tetragonal TaRu₅Si₄ (#123)
functional: DFT-r2SCAN
net magnetic moment: 0.00 μB per atom

monoclinic Na₃BP₂ (#14)
functional: r2SCAN+rVV10
net magnetic moment: 0.00 μB per atom

InGaSeS (P-3m1)
functional: DFT-HSE06
net magnetic moment: 0.00 μB per atom

Na2H2P2O7·6H2O (C2/c)
functional: HSE06+D3
net magnetic moment: 0.00 μB per atom

orthorhombic Mn₇C₃ (#62)
functional: DFT-r2SCAN
net magnetic moment: 0.00 μB per atom

MgAs2 (Pna21)
functional: DFT-r2SCAN
net magnetic moment: 0.00 μB per atom

Rb2Na4Ni2O5 (Pnnm)
functional: r2SCAN+rVV10
net magnetic moment: 0.00 μB per atom

Hf2ZnC (P63/mmc)
functional: DFT-r2SCAN
net magnetic moment: 0.00 μB per atom

defect chalcopyrite ZnGa₂S₄
functional: DFT-r2SCAN
net magnetic moment: 0.00 μB per atom

monoclinic Cu₂Al₂Te₃Se (#5)
functional: HSE06+D3
net magnetic moment: 0.00 μB per atom

FeGe (C2/m)
functional: DFT-r2SCAN
net magnetic moment: 1.14 μB per atom
measured: FeGe (P213): net moment 0.5 μB/atom (on a bulk sample)

LaPd2GeSb (P4/nmm)
functional: DFT-r2SCAN
net magnetic moment: 0.00 μB per atom

tetragonal MgNbH₄ (#123)
functional: DFT-r2SCAN
net magnetic moment: 0.00 μB per atom

hexagonal Sr₃CrS₅ (#193)
functional: DFT-r2SCAN
net magnetic moment: 0.00 μB per atom

orthorhombic Y₅Sn₂Bi₂ (#64)
functional: r2SCAN+rVV10
remark: the magnetic order is undecided
net magnetic moment: 0.11 μB per atom

oP10-FeB₄
functional: DFT-r2SCAN
remark: the magnetic order is undecided
net magnetic moment: 0.04 μB per atom